Calculated properties

hcp rhodium (P6₃/mmc), -0.5% [0001] uniaxial strain by revPBE (remark: doubtful) -> mean Fermi velocity 3.637 10⁵ m/s
RuZrMo₄N₆ (P3m1) by r2SCAN -> calculated band gap 0.0 eV
CoPd₂NiAl₄ (I4mm) by optB88-vdW (remark: doubtful: it includes the strain energy of another functional's geometry) -> formation energy -0.7 eV/atom
In₂Ga₃BSb₆ (P3m1) by PET-MAD-S 1.6 (machine-learned potential) -> elastic constant C44 24.14 GPa, Poisson's ratio (Hill average) 0.271, Vickers hardness (empirical estimate) 4.000 GPa, longitudinal speed of sound in a polycrystal 3.868 km/s, transverse speed of sound in a polycrystal 2.169 km/s, elastic Debye temperature 233.9 K
NbMoAl₁₀ (R-3), -3% [0001] uniaxial strain, lateral dimensions fixed by PBE -> density of states within about 0.4 eV of the Fermi level 0.201 states/eV per atom
SnZrO₃ (R3m), (0001) plane strained biaxially by -0.5% by HSE06 -> calculated smallest direct gap 3.693 eV
BaSnTe2 (R-3m) by revPBE -> shear modulus (Hill average) 17.85 GPa, Young's modulus (Hill average) 44.94 GPa, elastic constant C11 51.76 GPa, elastic constant C12 13.75 GPa, elastic constant C13 25.04 GPa
Hf2SnSe6 (P-3m1) by HSE06@PBE -> calculated smallest direct gap 1.663 eV
BaAg₂SnSe₄ (I222), +3% [001] uniaxial strain by PBE -> calculated band gap 0.2 eV [experimental value: unstrained BaAg2SnSe4 (I222): band gap 1.42 eV (298 K, diffuse reflectance)]
Pd4Ni2Ge3 (Amm2) by LDA -> calculated band gap 0.0 eV
WSSe, sheet, +1% in-plane biaxial strain by SevenNet-0 (machine-learned potential) -> lowest optical phonon at the zone centre (negative if imaginary) 132.3 cm⁻¹
B32 lithium aluminide by PBEsol -> density of states within about 0.2 eV of the Fermi level 0.183 states/eV per atom, mean Fermi velocity 5.383 10⁵ m/s